DFT results

Q: What does LDA give for a nanosheet of orthorhombic silicon monophosphide (space group Cmc2₁, #36) (1L)?
A: The ionization energy is 5.96 eV.

Q: What does PBE give for a (100)-oriented surface of VReSi₄ (vanadium rhenium silicide) (space group C2/m, #12) (19.1 Å thick film)?
A: The work function is 4.37 eV.

Task: estimate the PBE+D3(BJ) result for a nanosheet of tetradymite-type Sb₂SeTe₂ (space group R3̄m, #166) (3-layer slab).
Answer: ionization energy 4.65 eV

Task: estimate the PBE result for ordered Ba₀.₈Sr₀.₂ (space group I4/m, #87).
Answer: elastic constant C33 31.99 GPa, elastic constant C44 16.69 GPa, Poisson's ratio (Hill average) 0.195, longitudinal speed of sound in a polycrystal 3.093 km/s, transverse speed of sound in a polycrystal 1.903 km/s and elastic Debye temperature 163.9 K

Task: estimate the HSE06@PBE result for aluminium monoxycarbide (space group P6̄m2, #187).
Answer: calculated smallest direct gap 3.028 eV

Task: estimate the RPBE result for neutral antisite Ni on the Co sublattice in intermetallic Co₃NiFe₈ (space group Pm3̄m, #221) (24 atoms/cell).
Answer: density of states within about 0.4 eV of the Fermi level 0.870 states/eV per atom, spin polarisation near the Fermi level -60.77 %, net spin moment of the cell 53.41 μB and largest spin moment on one atom 2.738 μB

Q: What does SevenNet-l3i5+D3(BJ) (machine-learned potential) give for scandium sesquioxide(112̄0) (space group R3m, #160) (8.5 Å thick film)?
A: The surface energy is 1.04 J/m².

Q: What does LDA give for a nanosheet of In₃TeSeS (space group Cm, #8) (1L)?
A: The calculated smallest direct gap is 1.446 eV.

Task: estimate the PBE+D3(BJ) result for ordered In₀.₅Ga₀.₅Se (space group R3m, #160).
Answer: lattice constant a 3.894 Å, lattice constant c 24.34 Å, density 5.338 g/cm³, mean distance to the nearest neighbour 2.570 Å and mean spacing of the layers 8.114 Å

Task: estimate the PBEsol result for a (100)-oriented film of hafnium(IV) oxide (≈8-Å-thick layer).
Answer: ionization energy 7.20 eV

Task: estimate the HSE06@PBE result for a nanosheet of ordered W₀.₅Mo₀.₅SSe (space group Cm, #8) (1L).
Answer: calculated band gap 2.07 eV
Experiment gives W0.5Mo0.5SSe (alloy, P63/mmc) an optical gap of 1.74 eV (nanostructure, UV-Vis absorbance).

Q: What does MACE-MPA-0 (machine-learned potential) give for HfSi₂N₄ (space group I4̄2d, #122)?
A: The volume is 10.5 Å³ per atom.

Task: estimate the PBEsol result for a (010)-oriented surface of HfZrNbN₃ (hafnium zirconium niobium nitride) (space group Imm2, #44) (8.9 Å thick film).
Answer: density of states within about 0.2 eV of the Fermi level 0.407 states/eV per atom

Task: estimate the PBE+D3(BJ) result for a neutral Cd vacancy in cubic perovskite CsCdF3 (space group Pm-3m) (35-atom cell).
Answer: net spin moment of the cell 2 μB and largest spin moment on one atom 0.126 μB

Task: estimate the PBEsol result for a neutral Li interstitial in Y6InAlN8 (space group C2/m) (32-atom cell, from the pure elements).
Answer: formation energy 2.55 eV

Q: What does r²SCAN+D3(BJ) give for a nanosheet of TiPtSe₂Te₂ (space group Pm, #6) (1L) (remark: doubtful)?
A: The work function is 4.99 eV.

Task: estimate the LDA result for Cl substituting for O (site 2 of 4) in HfZrTi2O8 (space group Cmm2) (1 in 16).
Answer: substitution energy 3.81 eV

Task: estimate the LDA result for Ta2NbAsO10 (space group Amm2).
Answer: calculated band gap 2.93 eV

Q: What does PBEsol give for a (101̄0)-oriented film of TiCrSb₂ (titanium chromium antimonide) (≈14-Å-thick layer)?
A: The lattice constant a is 4.044 Å, the lattice constant b is 5.715 Å, the mean distance to the nearest neighbour is 2.704 Å and the height between the outermost atoms is 12.86 Å.

Task: estimate the HSE06@PBE result for a neutral H interstitial in Y2O3 (space group R-3c) (30-atom cell) (remark: doubtful).
Answer: calculated widest gap near the Fermi level 2.607 eV
Experiment gives undoped Y2O3 (cubic, Ia-3) a band gap of 5.6 eV.

Task: estimate the PBEsol result for chalcopyrite-type zinc tin antimonide(110) (8.9 Å thick film).
Answer: electron affinity 4.48 eV

Q: What does SevenNet-0 (machine-learned potential) give for intermetallic CoRhAl₂(110) (space group P4/mmm, #123) (6.2 Å thick film)?
A: The surface energy is 2.08 J/m².

Task: estimate the PET-OMat-S (machine-learned potential) result for ε-titanium(II) oxide.
Answer: volume 10.5 Å³ per atom
Experimentally, TiO (Fm-3m) has a volume of 9.11 Å³/atom (diffraction).

Q: What does SevenNet-0 (machine-learned potential) give for P substituting for Se in Th2N2Se (space group I4/mmm) (1 in 5)?
A: The substitution energy is 2.09 eV.

Task: estimate the BLYP result for an Al substitutional on Si in NbSiC₂ (space group R3m, #160) (dopant: Al, 25%).
Answer: density of states within about 0.4 eV of the Fermi level 0.367 states/eV per atom

Q: What does r2SCAN give for a neutral vacant Ga site (site 3 of 3) in ordered Ga₁.₅Al₀.₅O₃ (space group R3, #146) (40 atoms/cell)?
A: The calculated widest gap near the Fermi level is 3.466 eV and the calculated gap between filled and empty levels is 0.303 eV.
Measurements on Ga1.5Al0.5O3 (alloy, monoclinic beta, C2/m) find a band gap of 5.15 eV (film, XPS energy loss onset).

Task: estimate the r²SCAN+D4 result for InGaAsSb (space group R3m).
Answer: density of states within about 0.4 eV of the Fermi level 0.094 states/eV per atom

Task: estimate the LDA result for intermetallic SrAg₂Sn₂(100) (space group I4/mmm, #139) (9.2 Å thick film) (remark: doubtful).
Answer: density of states within about 0.2 eV of the Fermi level 0.461 states/eV per atom

Task: estimate the rev-vdW-DF2 result for a neutral N interstitial in BN (space group P-6m2) (48-atom cell, B-rich).
Answer: formation energy 7.66 eV

Q: What does PET-OMat-S (machine-learned potential) give for LaPt₂GeSi(010) (space group Pmm2, #25) (10.8 Å thick film)?
A: The surface energy is 0.91 J/m².

Q: What does PBEsol give for neutral Li at an interstitial site in chalcopyrite zinc silicon diarsenide (32 atoms/cell)?
A: The largest shift of a host atom is 0.096 Å.

Q: What does PBE give for orthorhombic NaO4Cl (space group Cmcm)?
A: The volume is 14.3 Å³ per atom.
In experiments on NaO4Cl (Cmcm), the volume is 13.58 Å³/atom (diffraction).